DFT results

Task: estimate the PBE result for CoGe2Ni in Pmm2.
Answer: V/N 13 Å3/atom

Q: What does PBE give for AlAsGaSb in R3m ((0001)-plane biaxial strain: +2%) (remark: without LO-TO splitting)?
A: The highest Γ-point phonon frequency is 307 cm-1.

Q: What does PET-OMAD-S (machine-learned potential) give for AuBiIn in F-43m?
A: The bulk modulus B_0 is 69 GPa.

Q: What does PBEsol give for ordered Hf0.5Ti0.5O2 in P-4m2?
A: The V/N is 10 Å3/atom.

In experiments on Si (Fd-3m) at ambient pressure, the volume is 20.02 Å³/atom (diffraction).
Q: What does TPSS give for Si (at 8 GPa)?
A: The V/N is 19 Å3/atom.

In the lab, TiO2 (anatase, I41/amd) shows a hole mass of 0.8 m_e (298 K).
Q: What does revPBE give for baddeleyite-type TiO2 in P21/c (remark: doubtful)?
A: The hole effective mass (harmonic mean over directions) is 2.618 m0.

Q: What does LDA give for BiSbSe2Te in R3m?
A: The lowest zone-center optical phonon frequency (negative if imaginary) is 52.40 cm-1.

Q: What does PBEsol give for NV2 in I41/amd (under +2.25% shear between [110] and [001])?
A: The nearest-neighbor distance averaged over all atoms is 1.928 Å, the minimum first-shell distance around N is 1.928 Å and the first-shell N bond distance (max.) is 1.985 Å.

Q: What does r2SCAN give for Ga2InSb3 in I-4m2 ((100)-plane biaxial strain: +2.4%) (remark: without LO-TO splitting)?
A: The highest Γ-point phonon frequency is 207 cm-1.

Q: What does r2SCAN+rVV10 give for ordered GaTe0.25Se0.75 in P3m1 ((0001)-plane biaxial strain: +0.5%)?
A: The CBM effective mass is 0.11 m0.

Task: estimate the PBEsol result for Re6ScSn6 in P6/mmm (remark: doubtful: it includes the strain energy of another functional's geometry).
Answer: ΔH_f 0.2 eV/atom

Q: What does PBE give for IrPdSi2 in Pmn21?
A: The calculated energy band gap is 0.0 eV.

Task: estimate the PET-MAD-S 1.6 (machine-learned potential) result for IrSi8Ti4W3 in Pm (remark: doubtful: it relaxed to a cell whose proportions differ from the given one's by over 8%).
Answer: shear modulus (VRH average) 57.94 GPa, Hill Young's modulus E_H 156.6 GPa, ν (Hill average) 0.351, isotropic aggregate V_P 5.464 km s⁻¹, S-wave velocity of the polycrystalline material 2.619 km s⁻¹ and Debye temperature Θ_D from the average sound velocity 361.6 K

Task: estimate the HSE06 result for Ge2Sc2Te5 in P-3m1 ((11-20)-plane biaxial strain: +0.5%).
Answer: calculated E_g^dir 1.121 eV

Task: estimate the AM05 result for NbO4V in Cmmm ((100)-plane biaxial strain: -1%).
Answer: calculated energy band gap 0.0 eV

Q: What does r2SCAN give for ZrAl2 in Fd-3m?
A: The V/N is 18 Å3/atom.

Task: estimate the r2SCAN result for Be2Hg2S3Se in P3m1.
Answer: CBM effective mass 0.15 m0

Task: estimate the PET-MAD-S 1.6 (machine-learned potential) result for Ge4Si3Zr in P3m1.
Answer: ΔH_f 0.1 eV/atom

Task: estimate the WC result for β1-NiZn ((001)-plane biaxial strain: +1%).
Answer: density of states N(E) averaged over approximately E_F ± 0.2 eV 0.318 states/eV per atom and mean magnitude of the group velocity on the Fermi surface 7.083 10⁵ m/s

Experiment gives LuTe (Fm-3m) a volume of 26.48 Å³/atom (diffraction).
Q: What does PBE+D3(BJ) give for LuTe in P-6m2?
A: The V/N is 27 Å3/atom.

Q: What does B3LYP give for GaInSeTe in R3m (remark: doubtful: the step to a band edge, which was taken from another method's bands, may not hold here)?
A: The calculated E_g^dir is 0.472 eV.

Q: What does PET-OMAD-S (machine-learned potential) give for HP3-S2Si ((001)-plane biaxial strain: +0.8%)?
A: The strain energy E_s is 0.116 meV per atom and the half-trace of the in-plane stress tensor (compression negative) is 0.105 GPa.

Q: What does r2SCAN give for MnNiPb2Y2 in P-4m2?
A: The net spin moment is 0.8 μ_B/atom.

Q: What does PBEsol give for TeSe3 in P4/mmm?
A: The V/N is 24 Å3/atom.

Measurements on unstrained SiO2 (P42/mnm) find an optical gap of 8.75 eV (single crystal, 290 K, optical absorption threshold).
Q: What does HSE06@PBE give for SiO2 in Pna21 (+3.6% uniaxial strain along [010])?
A: The calculated E_g^dir is 7.436 eV.

Task: estimate the LAK result for HfN4Nb2Ta in P3m1.
Answer: calculated energy band gap 0.0 eV

Task: estimate the PBE result for Mo2Ta3W in Amm2 (-0.75% [010] uniaxial strain).
Answer: calculated energy band gap 0.0 eV

Measurements on SZn (F-43m) find a band gap of 3.54 eV (β, 300 K).
Task: estimate the r2SCAN result for zinc-blende SZn in F-43m.
Answer: calculated energy band gap 2.7 eV

Q: What does PBE give for AlGaN3Sc in Imm2?
A: The lattice parameter along the a axis is 3.027 Å, the lattice parameter b is 4.387 Å, the c-axis length is 9.039 Å, the D_calc is 5.082 g/cm³ and the nearest-neighbor distance averaged over all atoms is 2.085 Å.

Task: estimate the MACE-MPA-0 (machine-learned potential) result for ordered In0.5Sc0.5N in P3m1 (at 3 GPa).
Answer: V/N 15 Å3/atom

Task: estimate the PBE result for FeNbO2Se2 in P2/m (no spin) (remark: doubtful).
Answer: density of states N(E) averaged over approximately E_F ± 0.4 eV 0.698 states/eV per atom

Q: What does PBE give for ordered Si0.5Ge2.5N4 in I-4 ((001)-plane biaxial strain: -2%)?
A: The strain energy E_s is 7.478 meV per atom and the half-trace of the in-plane stress tensor (compression negative) is -5.098 GPa.